First-principles data

monoclinic Mg₃Au₄Al₇ (C2/m) | r²SCAN | free-carrier plasma frequency: 5.52 eV | √⟨v_F²⟩: 8.78 ×10⁵ m/s | ρλ: 15.1 ×10⁻¹⁶ Ω m² | minimum plasma frequency: 4.73 eV | ωp,max: 6.39 eV | ρ0λ along the best axis: 12.0 ×10⁻¹⁶ Ω m²
La4Au3In (Pmm2) | r²SCAN | bulk resistivity times mean free path along the axis where the product is largest: 37.9 ×10⁻¹⁶ Ω m² | degree of transport spin polarisation: -9 %
triclinic C₃₀H₄₀S₂ (P1̄) | r2SCAN+rVV10 | atomic volume: 8 Å3/atom [experiment: volume = 9.24 Å³/atom (293 K, diffraction)]
Sr5Sb2OS (P4/mmm) | r2SCAN+rVV10 | G-modulus: 31.1 GPa | Young's modulus E: 76.2 GPa | Poisson's ratio: 0.23 | calculated density: 4.44 g/cm³ | K: 46.4 GPa | universal anisotropic index: 0.10
orthorhombic Ni₂InAs (Pbcm) | r²SCAN | stiffness matrix element C44: 79.1 GPa | stiffness matrix element C55: 66.6 GPa | stiffness matrix element C66: 32.3 GPa
triclinic Ca₂AgWO₆ (P1) | r²SCAN | dNN(W–O): 1.86 angstrom | dNN(Ag–O): 2.12 angstrom | dNN(Ca–O): 2.26 angstrom
hexagonal Y₃Pd₂Ag₃ (P6̄2m) | r²SCAN | atomic volume: 22 Å3/atom
orthorhombic NbRuPtCu (Pmmm) | r²SCAN | dNN(Nb–Ru): 2.63 angstrom | dNN(Pt–Cu): 2.63 angstrom